DFT results

CeGd3O6 (Ia-3, cubic) | r2SCAN | density: 7.27 g/cm³ | energy above competing phases: 0 meV/atom | cohesive energy: 7.01 eV/atom
Cu2O(100) slab (P21/m, monoclinic) | r2SCAN+U+rVV10 | surface energy: 0.82 J/m²
SrAl2ThO6(112) slab (P4/mmm, tetragonal) | r2SCAN | surface energy: 1.69 J/m²
LiAu2 (Cmcm) | r2SCAN | density: 13.77 g/cm³ | energy above competing phases: 1 meV/atom | cohesive energy: 3.23 eV/atom | states at Fermi level: 0.21 per eV per atom
Bi2Cr4O15 (C2, monoclinic) | HSE06 | calculated least direct gap: 3.07 eV | calculated band gap with spin-orbit coupling: 2.97 eV
BiSbSiO6(0001) slab (P312, trigonal) | r2SCAN | surface energy: 0.82 J/m²
HfZn (R-3m, rhombohedral) | r2SCAN | net magnetic moment: 0.07 μB per atom
Ag (C2/m, monoclinic) | r2SCAN+rVV10 | volume: 17.3 Å³ per atom [measured: Ag (Fm-3m): volume 16.87 Å³/atom (diffraction)]
Be3WN4 (P63mc, hexagonal) | r2SCAN+rVV10 | calculated least direct gap: 3.67 eV
MoTeO6 (P321) | r2SCAN+U | shear modulus: 83 GPa | Young's modulus: 193 GPa
K4BaSrO4 (P-3m1, trigonal) | r2SCAN | density: 3.58 g/cm³ | energy above competing phases: 76 meV/atom | cohesive energy: 3.63 eV/atom
SmCoGe2(001) slab (Cmcm, orthorhombic), without spin polarization | r2SCAN | work function: 4.11 eV
MnFe3Si4 (Im-3m, cubic) | a learned potential, on a structure that the potential relaxed and DFT didn't | volume by a learned potential, on a structure that it relaxed and DFT didn't: 10.41 Å³ per atom | formation energy by a learned potential, on a structure that it relaxed and DFT didn't: -0.343 eV per atom | energy above rivals by a learned potential, on a structure that it relaxed and DFT didn't: 41 meV per atom
Zn3In3Al4SnSbN12 (P1, triclinic), vacancy on the nitrogen sublattice (V_N) | r2SCAN, against HSE06's band edges | defect's deepest level, from the nearer band edge: 0.35 eV
HfRu2Ta3O12 (Cmm2, orthorhombic) | r2SCAN | bulk modulus: 234 GPa
Y3Ni2ZnN (Fd-3m, cubic) | r2SCAN | volume: 17.1 Å³ per atom
Co4Ga (P-1) | r2SCAN | elongation of the equilibrium shape: 1.09 | flatness of the equilibrium shape: 1.01 | mean surface energy of the equilibrium shape: 2.01 J/m² | formation energy of a 5 nm particle: 0.162 eV per atom | sphericity of the equilibrium shape: 0.93
Ni3Cu6Ag2Au2Al6 (I4/mmm) | r2SCAN | shear modulus: 50 GPa | Young's modulus: 134 GPa
ZnBe4S5 (I-4, tetragonal) | r2SCAN | density-of-states mass of the electrons: 0.76 mₑ | density-of-states mass of the holes: 2.32 mₑ | electrons' least distance to the next band, among the states near their edge: 1.06 eV | electron mass in the lightest direction: 0.35 mₑ | electron mass in the heaviest direction: 0.44 mₑ | distance from the electrons' edge to the other spin's: 0.00 eV
Ge4Se7F2 (C2221, orthorhombic) | r2SCAN+rVV10 | net magnetic moment: 0.00 μB per atom
Bi4In2S9 (P-3c1, trigonal) | r2SCAN+rVV10 | density: 5.88 g/cm³ | energy above competing phases: 69 meV/atom | cohesive energy: 3.37 eV/atom
RhTe2(110) slab (Pa-3, cubic) | r2SCAN+rVV10 | surface energy: 0.78 J/m²
CoFeV5N7 (P3m1, trigonal) | r2SCAN | volume: 8.4 Å³ per atom
Na2ZnNiO4 (P2/c, monoclinic) | r2SCAN+U | volume: 10.0 Å³ per atom
RuBe2H6 (R-3, rhombohedral) | r2SCANh | net magnetic moment: 0.00 μB per atom
RbScZr2O2N2(0001) slab (P63mc, hexagonal) | r2SCAN | surface energy: 0.27 J/m²
CaFe2Ni3 (P6/mmm) | PBEsol | shear modulus: 71 GPa | Young's modulus: 182 GPa
LaO(O3) (Pcca) | r2SCAN | formation energy: -1.74 eV per atom
LiCu15InB15S32 (P1, triclinic) | B3LYP | formation energy: -0.46 eV per atom
Cu3MoAsSe3(110) slab (Pma2, orthorhombic) | r2SCAN | ionization potential: 4.38 eV
brunogeierite (Fe2GeO4) | r2SCAN+U | shear modulus: 65 GPa | Young's modulus: 174 GPa
Yb2Zr4Nb4C9 (R-3m) | r2SCAN | net magnetic moment: 0.00 μB per atom